Simulation summary

Calculations on Hg₂Mg₂Se₃Te (P4̄m2, tetragonal) with DFT (LDA) yield a volume per atom of 27.8 A^3/atom.
Measurements on TiC (Fm-3m) find a volume of 10.13 Å³/atom (diffraction). Calculations on cubic TiC with DFT-HSE06 yield a volume per atom of 10.0 A^3/atom.
Calculations on SrAg2Se2 (P-3m1) with vdW-DF2 yield a calculated bandgap energy of 0.36 eV.
With DFT-PBEsol, we obtain for GaAlPSb (P3m1, trigonal) a lowest q = 0 optical phonon frequency ν_opt (minus sign if imaginary) of 60.33 cm⁻¹, an average lattice thermal conductivity at 300 K of 25.76 W/(m K), a phonon thermal conductivity perpendicular to the c-axis at 300 K of 28.72 W/(m K), a lattice contribution to the c-axis thermal conductivity at 300 K of 19.84 W/(m K) and an average κL at 300 K (isotopically pure) of 26.20 W/(m K).
Calculations on AuAg₂In (I4/mmm, tetragonal) with DFT-r2SCAN yield a (ρλ)_ab of 9.324 10⁻¹⁶ Ω m² and a ρλ figure of merit for c-axis transport of 12.55 10⁻¹⁶ Ω m².
Measurements on Cs2PtCl6 (Fm-3m) at ambient pressure find an optical gap of 2.16 eV (powder). With DFT (LDA), we obtain for vacancy-ordered double perovskite Cs₂PtCl₆ (Fm3̄m, cubic) (at 4 GPa) a calculated direct gap Eg,dir of 1.453 eV.
Calculations on TaNbP₂ (Pmm2, orthorhombic) (biaxial ε∥ = -1.5%, (010) plane) with DFT-HSE06 yield an electronic density of states near the Fermi level (within about 0.2 eV) of 0.075 states/eV per atom, an energy relative to the unstrained structure of 8.177 meV atom⁻¹ and a ⟨σ∥⟩ (tension positive) of -5.726 GPa.
With PET-MAD-S 1.6 (machine-learned potential), we obtain for Sc2YAl2N5 (R-3m) a volume per atom of 10.7 A^3/atom.
With DFT (LDA), we obtain for Mg3CdZn2O6 (P3m1) (remark: doubtful: it includes the strain energy of another functional's geometry) an enthalpy of formation of -2.24 eV atom⁻¹.
With DFT-r2SCAN, we obtain for Y₂Sc (Cmcm, orthorhombic) (fixed La₂Sc cell) (remark: doubtful) an electron-phonon mass enhancement parameter λ of 0.735 and a 300 K electron mean free path of 1.403 nm.
In experiments on SrCuO2 (phase not stated), the optical gap is 1.8 eV (charge-transfer gap). Calculations on infinite-layer SrCuO₂ with DFT-HSE06 yield a calculated bandgap energy of 0.00 eV.
With DFT-r2SCAN, we obtain for Hf₂TiRh₃ (P4/mmm, tetragonal) (remark: doubtful: two programs disagree under PBEsol) a Drude plasma energy ħω_p averaged over directions of 4.685 eV, a bare c-axis plasma frequency ωp,c of 3.071 eV, a direction-averaged ρλ of 9.869 10⁻¹⁶ Ω m² and a ρλ figure of merit for c-axis transport of 21.72 10⁻¹⁶ Ω m².
Experiment gives unstrained PdCoO2 (R-3m) a band gap of 0 eV (a metal, no gap). Calculations on delafossite PdCoO2 (R-3m) (+2.4% biaxial strain in the (0001) plane, other dimensions held) with vdW-DF2 yield a calculated bandgap energy of 0.00 eV.
Calculations on BeHg₄Se₅ (I4̄, tetragonal) (biaxial ε∥ = -2%, (001) plane) with DFT-PBEsol yield a calculated bandgap energy of 0.00 eV.
Measurements on Ti2N (P42/mnm) find a formation enthalpy of -397.4 kJ/mol (handbook value quoted as experimental). Calculations on Ti₂N (P3̄m1, trigonal) with DFT-HSE06 yield an enthalpy of formation of -1.40 eV atom⁻¹.
With DFT-HSE06, we obtain for Ge₃SSeTe (Cm, monoclinic) a calculated bandgap energy of 0.80 eV.